We ran r2SCAN+rVV10 on triclinic CaGe$_2$O$_5$ and found that its mean atomic volume is 11.2 Å³/atom. As measured, CaGe2O5 (P-1) has a volume of 11.35 Å³/atom (diffraction).
We ran r²SCAN on LuMoO$_4$ (lutetium molybdenum oxide) [C2/c] (remark: without scattering by spins) and found that its r2SCAN phonon thermal conductivity in the a direction at 300 K from Boltzmann transport theory is 5.36 W/(m K), its b-axis κ$_l$ at T = 300 K obtained by solving the BTE with the r²SCAN functional is 4.57 W/(m K), its κ$_L$ along c at 300 K (r2SCAN-BTE) is 5.58 W/(m K), its κ$_L$ (avg., isotopically pure, 300 K, r2SCAN-BTE) is 5.27 W/(m K) and its largest principal value of the r2SCAN BTE lattice thermal conductivity tensor at 300 K is 5.80 W/(m K).
When AgInSiSe4 [I-4] is calculated with r2SCAN+rVV10, the r2SCAN phonon thermal conductivity in the a direction at 300 K from Boltzmann transport theory is 2.15 W/(m K), the b-axis κ$_l$ at T = 300 K obtained by solving the BTE with the r²SCAN functional is 2.15 W/(m K), the κ$_L$ along c at 300 K (r2SCAN-BTE) is 1.93 W/(m K), the phonon mean free path at which the normalized cumulative κ$_L$ reaches 0.5 (BTE with r2SCAN, T = 300 K) is 72.7 nm, the κ$_L$ (avg., isotopically pure, 300 K, r2SCAN-BTE) is 2.10 W/(m K) and the Γ$_{4ph}$/Γ$_{total}$ of heat-carrying phonons at 300 K (r2SCAN, BTE) is 14.8 %.
We ran r2SCAN+rVV10 on intermetallic MgPdAl [Imma] and found that its magnetic moment is 0.00 Bohr magnetons per atom.
When Ba$_4$SnSb (barium tin antimonide) [I4$_1$/amd] is calculated with r2SCAN, from the optical spectrum, the free-carrier plasma frequency ω$_p$ is 1.86 eV.
We ran r²SCAN on A15 Nb3Pt [Pm-3n] and found that its signed spin polarisation of the current (majority +, minority −) is 0.00 %, its ħω_p (minimum over directions) is 2.72 eV, its intraband plasma frequency maximised over crystal directions is 2.72 eV, its resistivity × mean free path (ρλ) is 13.8 10⁻¹⁶ Ω m², its resistivity times electron mean free path along the axis where the product is smallest is 13.8 10⁻¹⁶ Ω m² and its resistivity scaling figure of merit ρ$_0$ × λ (worst axis) is 13.8 10⁻¹⁶ Ω m².
We ran r2SCAN with independent particles and r2SCAN+rVV10's gap, where absorption reaches 1 per μm on AlDyCO [P6$_3$mc] (gap: own, wavelength: 589, thickness: 500) (remark: by direct transitions alone, 0.83 eV above the indirect gap) and found that its photon energy at α = 1 × 10⁴ cm⁻¹ is 2.45 eV.
When CdAg$_2$SiTe$_3$Se [P1] (temperature: 300) is calculated with Boltzmann equation in r2SCAN+rVV10, the κ$_l$,avg (300 K, phonon BTE, r2SCAN) is 0.43 W/(m K), the lowest directional κ$_L$ at 300 K (r2SCAN+vdW) is 0.38 W/(m K), the κ$_{lat}$ anisotropy (most conductive over least conductive direction) at T = 300 K in r2SCAN with a dispersion correction is 1.3, the average frequency-normalised phonon broadening at 300 K from r2SCAN including dispersion interactions is 7.6 % and the ratio of coherence conductivity κ$_c$ to total lattice thermal conductivity κ$_L$ at 300 K (BTE with the r2SCAN functional) is 27.98 %.
We ran r²SCAN on HgCd$_4$S$_5$ (mercury cadmium sulfide) [R3m] and found that its formation enthalpy is -0.69 eV/atom.
We ran r2SCAN+U on Ca$_2$Pd$_3$O$_8$ (calcium palladium oxide) [C2/m] and found that its magnetic moment is 0.00 Bohr magnetons per atom.
When intermetallic ScNi$_4$Zn [F$\bar{4}$3m] is calculated with r²SCAN, the average interband ε$_2$ from 800 to 2500 nm is 57.7, the average 700–1350 nm optical absorption per particle volume for a small spherical nanoparticle in water is 3.5 μm² per μm³ and the average 400–700 nm optical absorption per particle volume for a small spherical nanoparticle in water is 19.6 μm² per μm³.
We ran HSE on Ga$_2$Ag$_2$Se$_3$S [C2] and found that its calculated E$_g$ (direct) is 1.65 eV.